PBEsol with its own U and V run on CdI2-type cobalt(II) bromide, structure optimized with r2SCAN+rVV10+U finished: site-resolved spin magnetic moment of Co = 2.67 μ_B [observed: ordered moment = 2.8 μB (hexagonal, for Co, neutron diffraction)]
MS2 run on Cd12Ge17B8O58 (space group P-4) finished: E_form = -1.77 eV atom⁻¹
HSE06+D3 run on Gd3Ga5O12 garnet finished: unit-cell edge length a = 12.285 Å [observed: a = 12.383 Å (garnet, single crystal, Czochralski-grown, slightly contaminated during growth)]
BLYP run on HfAu3 (space group Pmmn) finished: E_form = -0.47 eV atom⁻¹
vdW-DF3-opt2 run on C15 ScIr2 (space group Fd-3m) finished: atomic volume = 16.6 Å3/atom [observed: volume = 16.53 Å³/atom (diffraction)]
r2SCAN0 run on yttrium hexaboride (space group Pm-3m, #221) finished: rigidity modulus μ of the isotropic aggregate = 82.1 GPa, orientation-averaged Young's modulus = 215 GPa, aggregate Poisson's ratio = 0.307, stiffness matrix element C11 = 497 GPa, stiffness matrix element C12 = 29.6 GPa, stiffness matrix element C13 = 29.6 GPa [observed: Young's modulus = 383 GPa]
B3LYP run on B2 ZrRu finished: unit-cell edge length a = 3.286 Å [observed: a = 3.253 Å (diffraction)]
PBE run on CaTa2O6 (space group Pnma) finished: high-frequency dielectric constant = 4.90
PBE0 run on cadmium chromium sulfide thiospinel finished: site-resolved spin magnetic moment of Cr = 2.87 μ_B [observed: ordered moment = 3 μB (normal cubic spinel, single crystal, for Cr, 2 K, SQUID magnetometry)]
PBE0 run on cesium tin(IV) iodide double perovskite finished: atomic volume = 47.3 Å3/atom [observed: volume = 43.67 Å³/atom (293 K, diffraction)]
LDA run on rutile manganese(II) fluoride finished: high-frequency dielectric constant = 3.46 [observed: electronic permittivity = 2.25 (rutile, single crystal, along c, infrared reflectivity)]
vdW-DF-cx run on SrB4O7 (space group Pmn21) finished: E_form = -2.74 eV atom⁻¹ [observed: formation enthalpy = -3332.6 kJ/mol (orthorhombic, 298 K)]
LAK run on orthorhombic platinum silicide (space group Pnma, #62) finished: atomic volume = 15.4 Å3/atom [observed: volume = 14.79 Å³/atom (diffraction)]
LDA run on CaFe2O4-type strontium indate finished: atomic volume = 12.8 Å3/atom [observed: volume = 13.10 Å³/atom (diffraction)]
vdW-DF2 run on erbium chloride (space group C2/m, #12) finished: atomic volume = 31.3 Å3/atom
revTPSS run on CaMgSi (space group Pnma) finished: computed VBM–CBM gap = 0.00 eV [observed: band gap = 0.26 eV (photoemission)]